{"compound": "Ca2Zn4Al3Sn", "space_group": "C222", "method": "DFT (PBEsol)", "remark": "doubtful: it relaxed to a cell whose proportions differ from the given one's by over 8%", "ΔEf [eV atom⁻¹]": -0.31}
{"compound": "fcc iron", "system": "point defect Zn_Fe, 1-in-27 replacement", "method": "r2SCAN meta-GGA", "average DOS within approximately ±0.4 eV of the Fermi level [states/eV per atom]": 0.822, "electron spin polarization in an energy window around EF [%]": -67.21, "total spin moment ms of the cell [μB]": 73.24, "max. atomic spin moment ms [μB]": 2.936}
{"compound": "GeSi9Sn2", "space_group": "P1", "system": "point defect In_Sn (next to 2 Ge and 2 Si), 1-in-4 replacement", "method": "PET-OMAD-S (machine-learned potential)", "energy of substitution [eV]": 0.38}
{"compound": "Hf3NbCN2", "space_group": "Imm2", "system": "(010) surface, 4.5 Å film", "method": "HSE06 hybrid DFT", "remark": "doubtful: it includes the strain energy of another functional's geometry", "surface formation energy [J/m2]": 1.59}
{"compound": "PtY5Zn4 (110)", "space_group": "P4/mmm", "system": "10.0 Å thick", "method": "HSEsol", "calculated band gap Eg [eV]": 0.00}
{"compound": "Al2IrLa (001)", "space_group": "Cmcm", "system": "14.6 Å thick", "method": "MACE-MPA-0 (machine-learned potential)", "surface formation energy [J/m2]": 1.24}
{"compound": "MnAuZn6", "space_group": "P4/mmm", "system": "Ag substituting for Zn (next to 4 Mn and 8 Zn), 8.33% Ag", "method": "r2SCAN meta-GGA", "average DOS within approximately ±0.4 eV of the Fermi level [states/eV per atom]": 0.291, "electron spin polarization in an energy window around EF [%]": -22.73, "total spin moment ms of the cell [μB]": 6.881, "max. atomic spin moment ms [μB]": 3.587}
{"compound": "Au5Ag4In6", "space_group": "Cm", "system": "Ge substituting for In (site 1 of 6), 1 in 18", "method": "PET-OMat-S (machine-learned potential)", "energy of substitution [eV]": 0.37}
{"compound": "Br6CuMn", "space_group": "C2/m", "system": "point defect Bi_Cu, 1-in-4 replacement", "method": "SOGGA11", "remark": "doubtful: it includes the strain energy of another functional's geometry", "energy of substitution [eV]": -2.70}
{"compound": "monoclinic barium bismuthate", "space_group": "C2/m", "system": "point defect Mo_Bi (site 1 of 2), 1-in-6 replacement", "method": "WC", "average DOS within approximately ±0.4 eV of the Fermi level [states/eV per atom]": 0.103}
{"compound": "Co2LaZn5", "system": "(010)-cut slab, ~7 Å thick, indexed on the ordered crystal's axes", "method": "DFT (PBEsol)", "vacuum work function [eV]": 4.09}
{"compound": "IrAsTe", "space_group": "P213", "system": "(001) surface, 15.4 Å film", "method": "HSE06 hybrid DFT", "calculated smallest direct gap [eV]": 0.978}
{"compound": "AlB2P2Sb", "space_group": "P3m1", "method": "r2SCANh", "calculated band gap Eg [eV]": 1.06}
{"compound": "AuLuSi (11-20)", "space_group": "P-6m2", "system": "8.5 Å thick", "method": "PET-MAD-S 1.6 (machine-learned potential)", "remark": "doubtful", "surface formation energy [J/m2]": 1.49}
{"compound": "Ni6SbSi", "space_group": "P4/mmm", "system": "point defect Ge_Sb, 1-in-4 replacement", "method": "r2SCAN+SOC", "remark": "doubtful: it includes the strain energy of another functional's geometry", "energy of substitution [eV]": -0.70}
{"compound": "Au3Cu", "space_group": "P63/mmc", "system": "(10-10) surface, 9.7 Å film", "method": "r2SCAN+SOC", "remark": "doubtful", "vacuum work function [eV]": 5.16}
{"compound": "CSnV2 MAX phase (11-20)", "system": "4.6 Å thick", "method": "r2SCAN meta-GGA", "surface formation energy [J/m2]": 2.11}
{"compound": "S3SeSnZr", "space_group": "P3m1", "system": "point defect La_Zr (site 2 of 2), 1-in-6 replacement", "method": "SevenNet-0+D3(BJ) (machine-learned potential)", "energy of substitution [eV]": -0.19}
{"compound": "Au3CuMg4", "space_group": "R-3m", "system": "point defect V_Cu[0], calculated in a cell of 32 atoms", "method": "r2SCAN meta-GGA", "mean radial displacement of the defect's first coordination shell (positive outward) [Å]": -0.020, "max. displacement of host atoms [Å]": 0.045}
{"compound": "Cu2Sb2S5", "system": "sheet", "method": "HSE06 hybrid DFT", "average DOS within approximately ±0.4 eV of the Fermi level [states/eV per atom]": 0.417}
{"compound": "Ca3Cu2Sb4Zn2", "space_group": "P-3m1", "system": "point defect Cd_Zn, 1-in-6 replacement", "method": "SevenNet-l3i5 (machine-learned potential)", "energy of substitution [eV]": 0.06}
{"compound": "AlB4P3As2", "space_group": "R3m", "system": "neutral Al-on-B antisite (site 4 of 4), 70-atom cell", "method": "HSE06 hybrid DFT", "calculated widest gap in the density of states around EF [eV]": 1.040, "calculated ε(lowest unoccupied) − ε(highest occupied) [eV]": 1.040}
{"compound": "wolframite-type MgMoO4", "space_group": "P2/c", "measured": "MgMoO4 (C2/m): band gap = 4.97 eV (single crystal, optical absorption edge)", "method": "HSE06 hybrid DFT", "calculated smallest direct gap [eV]": 4.102}
{"compound": "C2N3V2W3", "space_group": "P3m1", "system": "point defect B_N (next to 6 W), 1-in-12 replacement", "method": "r2SCAN meta-GGA", "lattice parameter a [Å]": 2.855, "lattice constant c [Å]": 13.79, "avg. dopant–NN distance (6 neighbors) [Å]": 2.195, "ΔV_atom/V_atom [%]": 0.510}